Calculated properties

* Fe7Mo6 (R-3m): HSE06 calculated E_gap 0.00 eV
* LaYMgAl (P4mm): BLYP calculated E_gap 0.00 eV
* Al3BN3Sb (Amm2, No. 38): HSE06 calculated E_gap 0.00 eV
* chalcopyrite CuGaTe2 (I-42d), +1% uniaxial strain along [110]: GW (G₀W₀@PBE) calculated E_gap 0.93 eV [observed: CuGaTe2 (I-42d): band gap 1.24 eV (300 K, p-type)]
* MgLa2NiIn (P4/mmm, No. 123), +3% shear strain between [110] and [001]: HSE12s calculated E_gap 0.00 eV
* RbScGaF7 (Immm): mBEEF calculated E_gap 6.28 eV
* CoPd2Zn (P4mm, No. 99), +1.5% biaxial strain in the (001) plane: r²SCAN+SOC calculated E_gap 0.00 eV
* NaScAg2Cl6 (R3, No. 146), at 6 GPa: GW (G₀W₀@HSE06) calculated E_gap 5.91 eV
* Na2FeC5N6H4O3 (Pnnm, No. 58), -3% biaxial strain in the (001) plane: DSH calculated E_gap 6.02 eV [observed: unstrained Na2FeC5N6H4O3 (Pnnm): optical gap 2.45 eV (single crystal, along a, 100 K, polarized absorption)]
* W2MoSe6 (P-6m2, No. 187), at 0.5 GPa: HSE06+D3 calculated E_gap 1.52 eV
* CsAg2AuS2 (C2/c, No. 15): HSE06 calculated E_gap 2.76 eV
* NbMoCN (P3m1, No. 156): HSE06 calculated E_gap 0.00 eV
* YLiO2 (P63/mmc, No. 194): GW (G₀W₀@PBE) calculated E_gap 4.99 eV
* SbB2N3 (P63/m, No. 176): r²SCAN+SOC calculated E_gap 0.00 eV
* WSn2S6 (C2/m, No. 12), +2% uniaxial strain along [010]: rev-vdW-DF2 calculated E_gap 0.00 eV
* HgAl4Sb4Te (R3m, No. 160): HSE06 calculated E_gap 1.64 eV
* MnFe5Pt2 (I4/mmm, No. 139): LDA calculated E_gap 0.00 eV
* YPd2Al (P63/mmc), -1% biaxial strain in the (0001) plane: HSE06 calculated E_gap 0.00 eV
* Au2RuBr6 (R-3): HSE06 calculated E_gap 0.00 eV
* CuAgB2Se4 (I-4), +0.5% biaxial strain in the (001) plane: ωB97X calculated E_gap 7.01 eV
* Ba3V2O3S4 (P63, No. 173): r2SCAN calculated E_gap 0.00 eV
* BaNb3O8 (C2/m): r2SCAN calculated E_gap 0.00 eV
* CdI2-type FeBr2 (P-3m1, No. 164), spins 120° spiral: r²SCAN+rVV10 calculated E_gap 0.00 eV
* Sr2CdBi2 (Cmc21, No. 36), on the lattice of Sr2MgBi2: PBEsol (remark: doubtful: the gap is so narrow that the bands may be crossed or inverted) calculated E_gap 0.06 eV